BaRh2 (Fd-3m): theory against experiment

### Lattice constant a
| source | value | notes |
|---|---|---|
| DFT (r2SCAN) | 7.864 Å | calculated |
| DFT-PBEsol | 7.761 Å | calculated |
| experiment | 7.852 Å | C15 |

### Debye temperature
| source | value | notes |
|---|---|---|
| DFT-PBEsol | 230.7 K | calculated |
| DFT (r2SCAN) | 224 K | calculated |
| MACE-MPA-0 (machine-learned potential) | 215.3 K | calculated |
| DFT-PBE | 228.7 K | calculated |
| experiment | 178 K | calorimetric, T³ term of the low-temperature heat capacity |

### Band gap
| source | value | notes |
|---|---|---|
| hybrid DFT (HSE06) | 0.00 eV | calculated |
| DFT-PBEsol | 0.00 eV | calculated |
| DFT (r2SCAN) | 0.00 eV | calculated |
| WC | 0.00 eV | calculated |
| r2SCAN+rVV10 | 0.00 eV | calculated |
| DFT-PBE | 0.00 eV | calculated |
| LDA (VWN) | 0.00 eV | calculated |
| DFT (LDA) | 0.00 eV | calculated |
| r2SCAN+SOC | 0.00 eV | calculated |
| experiment | 0 eV | C15, a metal, no gap |